Simulation summary

Calculations on LiIrS2 [P-3m1] with HSE12 yield a calculated minimum direct energy gap of 2.762 eV.

With HSE06, we obtain for trigonal As3Ga5InP3 [P3m1] a calculated minimum direct energy gap of 1.052 eV.

With r2SCAN+SOC, we obtain for orthorhombic HfNbPd4 [Pmmm] an electronic DOS in a window of about ±0.2 eV centered on the Fermi energy of 0.384 states/eV per atom.

With HSE06, we obtain for YGaO2Te [P4mm] a softest optical mode frequency at q = 0 (negative if unstable) of 93.25 cm^-1.

With PBEsol, we obtain for Sr4As2BrI [R-3m] a softest optical mode frequency at q = 0 (negative if unstable) of 35.36 cm^-1, an average ε∞ of 6.147 and a direction-averaged n(0) of 2.479.

Calculations on BaLaSn2O6 [Fm-3m] with PBEsol yield an E_form of -2.23 eV per atom.

Calculations on monoclinic N2ScY2 [Cm] with rMS-RPBEl yield a volume of 17.3 A^3/atom.

With r2SCAN, we obtain for orthorhombic BaBeSi [Pnma] an E_form of -0.28 eV per atom.

Calculations on monoclinic CdHgPb2STe3 [Pm] with LDA yield a volume of 34.2 A^3/atom.

With r2SCAN, we obtain for hexagonal CHfSbZr [P-6m2] an E_form of -0.90 eV per atom.

Calculations on La4Se3SAt4 [Cm] with SCAN+rVV10 yield a calculated band gap of 2.45 eV.

With LDA, we obtain for eta-AuSn4 [Ccce] an electronic DOS in a window of about ±0.2 eV centered on the Fermi energy of 0.452 states/eV per atom.

Calculations on rhombohedral ordered PbS0.75Te0.25 [R3m] with PET-OMAD-S (machine-learned potential) yield a softest optical mode frequency at q = 0 (negative if unstable) of 20.46 cm^-1.

As measured, Cd0.5Zn0.5S0.5Se0.5 (wurtzite, P63mc) has a band gap of 2.43 eV (film, 300 K, optical transmission). With r2SCAN0, we obtain for monoclinic CdSSeZn [Cm] (pressurized to 1.5 GPa) a calculated minimum direct energy gap of 3.148 eV.

Calculations on orthorhombic Al2SSe2 [Imm2] with rev-vdW-DF2 yield a calculated band gap of 2.19 eV.

Calculations on orthorhombic Au2GaY2 [Cmmm] with HSE06 yield a bulk elastic modulus of 79 GPa.